Simulation summary

Q: What does DFT-r2SCAN give for Pt2SnSb2Te in P21?
A: The atomic volume is 23.2 Å³ per atom.

Task: estimate the a Pourbaix diagram (r2SCAN, with tabulated energies of ions and oxides) result for La2MgRuO6 in R-3 (pH: 7).
Answer: ΔG_pbx (pH 7, 1.23 V) 0.21 eV atom⁻¹, atomic fraction lost to dissolution or gas evolution at pH 7 and 1.23 V (excluding O and H) 75 % and Pilling–Bedworth ratio for the O-containing solids formed at pH 7 and 1.23 V 0.3